First-principles data

Within PBEsol, TaWNi6 [P-6m2] ((0001) biaxial strain, ε = -2.4%) is found to have an atomic volume of 11.3 Å³/atom.
HfSn3O8 [Cmmm] (pressurized to 3 GPa) was studied in PBEsol, where its atomic volume equals 10.8 Å³/atom.
Within MACE-MPA-0 (machine-learned potential), MgLa4P4O [P-43m] is found to have an atomic volume of 24.8 Å³/atom.
Within rev-vdW-DF2, HfPdTe4 [P2/m] is found to have an atomic volume of 27.8 Å³/atom.
β-quartz GeO2 (pressurized to 9 GPa) was studied in PBE, where its atomic volume equals 15.1 Å³/atom. As measured, GeO2 (P42/mnm) at ambient pressure has a volume of 9.21 Å³/atom (diffraction).
Sc2InGaN4 [P21/m] was studied in r²SCAN, where its atomic volume equals 11.2 Å³/atom.
Within PET-MAD-S 1.6+D3(BJ) (machine-learned potential), In3Ga2AlN6 [P3m1] (-0.5% uniaxial strain along [0001]) is found to have an atomic volume of 13.1 Å³/atom.
Ag2CuSn [Pm] was studied in r²SCAN+D3(BJ), where its atomic volume equals 16.9 Å³/atom.
NbMoSSe3 [P3m1] was studied in PBE+D3(BJ), where its atomic volume equals 19.7 Å³/atom.
Within PBE, Dy3CoHg2 [Fd-3m] is found to have an atomic volume of 23.5 Å³/atom.
Within rev-vdW-DF2, AlBAs2 [Pmma] is found to have an atomic volume of 21.6 Å³/atom.
Within SevenNet-0 (machine-learned potential), CdScInO4 [R3m] (uniaxially strained by +3% along [0001]) is found to have an atomic volume of 14.4 Å³/atom.